DFT results

Compound  Space group  System  Theory  Remark  Result  experiment
O6 Pb2 Sn1 Zr1  P4/mmm  -  WC  doubtful: it includes the strain energy of another functional's geometry  enthalpy of formation -2.06 eV per atom  -
Ag1 Cu1 Hg1 I4  P222  +1% biaxial strain in the (001) plane  GFN1-xTB (tight binding)  -  calculated band gap Eg 2.92 eV  -
ordered InAs0.5Sb0.5  P4mm  started as Pmm2  r2SCAN  -  atomic volume 26.6 A^3/atom  -
As2 W1  P6222  -  PBEsol  -  enthalpy of formation 0.31 eV per atom  -
ordered Ni3Ga0.5Al0.5  P4/mmm  +1% biaxial strain in the (001) plane  PET-OMat-S (machine-learned potential)  -  atomic volume 11.4 A^3/atom  -
Cu2SnS3  Cc  -  PW91  -  atomic volume 20.8 A^3/atom  volume 20.06 Å³/atom (293 K, diffraction)
C1 N2 Nb2 Zr1  I4/mmm  +1.5% biaxial strain in the (110) plane  PBEsol  -  atomic volume 11.4 A^3/atom  -
Ge2 O8 Si1 Zr1  Cmm2  -  PET-MAD-S 1.6 (machine-learned potential)  -  atomic volume 9.8 A^3/atom  -
Au1 Ni7  P4/mmm  -  SevenNet-l3i5 (machine-learned potential)  -  K0 200 GPa  -
SnSiC2  P3m1  -  PBE0  -  calculated min. direct gap 3.732 eV  -
Ag2 Ba1 Se2  I4/mmm  -  WC  -  atomic volume 24.4 A^3/atom  -
Janus SnSSe  P3m1  -0.5% biaxial strain in the (0001) plane  PBEsol+D3(BJ)  -  energy relative to the unstrained structure 0.526 meV atom⁻¹; average in-plane normal stress (+ tensile, − compressive) -0.675 GPa  -
Cd4ZnSe2Te3  Imm2  -  PET-OMAD-S (machine-learned potential)  -  enthalpy of formation -0.45 eV per atom  -
Hf1 Sn1 Te8 Zr2  -  sheet, -1.6% biaxial strain in its plane  LDA  -  vacuum work function 5.30 eV  -
Zr4MoC5  R-3m  +2.4% uniaxial strain along [0001]  r2SCAN  -  DOS within ~0.2 eV of EF 0.208 states/eV per atom; energy relative to the unstrained structure 8.810 meV atom⁻¹; uniaxial stress (tension positive) 9.770 GPa  -
ordered Hf0.5Zr0.5O2  P-4m2  +1.5% biaxial strain in the (001) plane, other dimensions held  GW (G₀W₀@LDA)  -  calculated min. direct gap 5.940 eV  -
AgNbO3  C2/m  -  WC  -  atomic volume 15.5 A^3/atom  AgNbO3 (Pbcm): volume 12.15 Å³/atom (292 K, diffraction)
Ge4 Hf3 Ni4  Immm  -  PBE  -  enthalpy of formation -0.66 eV per atom  -
Ga5 Hg1  P-6m2  -  PBEsol  -  DOS within ~0.2 eV of EF 0.360 states/eV per atom  -
CsCl-type RbI  Pm-3m  -  PBEsol  -  mean clamped-ion dielectric constant 3.372; static refractive index n(0) averaged over directions 1.836; ne − no 0.000  RbI (phase not stated): electronic permittivity 2.6 (from n squared); RbI (rock-salt, Fm-3m): refractive index 1.6397 (at 656 nm)
ordered SnS1.5Se0.5  P3m1  -  PBE0@PBE  -  calculated band gap Eg 1.94 eV  -
ScHf2TaO8  I-4  -  revPBE  -  calculated min. direct gap 4.084 eV  -
ordered TiS0.5Se1.5  -  sheet, +0.75% uniaxial strain in its plane, at right angles to a shortest lattice vector  PBE  -  calculated band gap Eg 0.00 eV  -
ZrNbTa2Si4  Pmmm  at 9 GPa  PBEsol  -  maximum first-shell Si–neighbour separation r_max 2.970 Å; dilatation ΔV/V -4.819 %  -